Calculated properties

Calculations on Br4 Ge1 Sr4 (space group P-43m, No. 215) with PET-OMat-S (machine-learned potential) yield a volume of 41.9 Å³ per atom.

With rev-vdW-DF2, we obtain for Br2 Mn1 O2 Ti1 (space group Pmm2, No. 25) a volume of 18.6 Å³ per atom.

With MACE-MPA-0 (machine-learned potential), we obtain for Bi3Sb (space group Cm) (+2.25% uniaxial strain along [100]) a volume of 36.2 Å³ per atom.

With PBE+D3(BJ), we obtain for In4Te2SeS (space group P3m1) a volume of 31.1 Å³ per atom.

With GGA-PBEsol, we obtain for alpha-cristobalite SiO2 a volume of 14.8 Å³ per atom. Measurements on it find a volume of 14.36 Å³/atom (301 K, diffraction).

With PET-OMAD-S (machine-learned potential), we obtain for CaYAl8 (space group Cmmm) (+2.4% uniaxial strain along [010]) a volume of 20.1 Å³ per atom.

With GGA-PBEsol, we obtain for Ge1 Pb2 Se3 (space group P3m1, No. 156) (P3m1 order with 17% unlike pairs) a volume of 26.0 Å³ per atom.

With PET-MAD-S 1.6 (machine-learned potential), we obtain for ferruccite (NaBF4) (space group Cmcm, No. 63) a volume of 11.6 Å³ per atom. When it is measured, the volume is 12.11 Å³/atom (diffraction).

Calculations on Al1 Cu1 Ni1 (space group P3m1, No. 156) with GGA-PBE yield a volume of 12.5 Å³ per atom.

Calculations on KLiSe (space group P4/nmm) (+1.6% uniaxial strain along [100]) with PBE+D4 yield a volume of 24.3 Å³ per atom. Experimentally, unstrained KLiSe (P4/nmm) has a volume of 24.62 Å³/atom (diffraction).

With AM05, we obtain for Mg4 S1 Se2 Te1 (space group Pm, No. 6) a volume of 27.0 Å³ per atom.

Calculations on AlInN2 (space group P4/mmm) (at 3 GPa) with GGA-PBE yield a volume of 10.9 Å³ per atom.

Calculations on Hf1 P2 Sr1 (space group R-3m, No. 166) (at 1.5 GPa) with GGA-PBEsol yield a volume of 21.5 Å³ per atom.

With GGA-PBEsol, we obtain for O2 Ru1 (space group P42/mnm, No. 136) (+1% biaxial strain in the (001) plane) a volume of 10.4 Å³ per atom. When unstrained O2 Ru1 (P42/mnm) is measured, the volume is 10.46 Å³/atom (diffraction).

Calculations on Ba1 Bi1 Sr1 (space group I4/mmm, No. 139) (+1% biaxial strain in the (001) plane) with GGA-PBEsol yield a volume of 40.3 Å³ per atom.

With PBE+D3(BJ), we obtain for 1T-HfSe2 (space group P-3m1) (-1.5% biaxial strain in the (0001) plane) a volume of 23.6 Å³ per atom.

With GFN1-xTB (tight binding), we obtain for In3P2As (space group C222) a volume of 27.0 Å³ per atom.

With MACE-MPA-0 (machine-learned potential), we obtain for N3 O4 Sc3 Si2 (space group I-4m2, No. 119) (at 5 GPa) a volume of 9.6 Å³ per atom.

Calculations on TaNbCSi (space group R3m) with GGA-PBE yield a volume of 14.2 Å³ per atom.

With PET-OMat-S (machine-learned potential), we obtain for Fe5 Ni1 O8 (space group R-3m, No. 166) (+0.5% biaxial strain in the (0001) plane) (remark: not the ground state) a volume of 11.1 Å³ per atom.

With PET-OMat-S (machine-learned potential), we obtain for Au2 Tl1 Y1 (space group Fm-3m, No. 225) (at 1.5 GPa) a volume of 21.9 Å³ per atom.

Calculations on orthorhombic Ca2Si (space group Pnma, No. 62) (-1% uniaxial strain along [010]) with SevenNet-0+D3(BJ) (machine-learned potential) yield a volume of 26.3 Å³ per atom.

With vdW-DF-C09, we obtain for Ca1 Cd1 S3 Zn1 (space group P3m1, No. 156) (-2% biaxial strain in the (0001) plane) a volume of 24.3 Å³ per atom.

Calculations on layered α-LiAlO2 with GGA-PBEsol yield a volume of 8.2 Å³ per atom. When LiAlO2 (P41212) is measured, the volume is 10.43 Å³/atom (345 K, diffraction).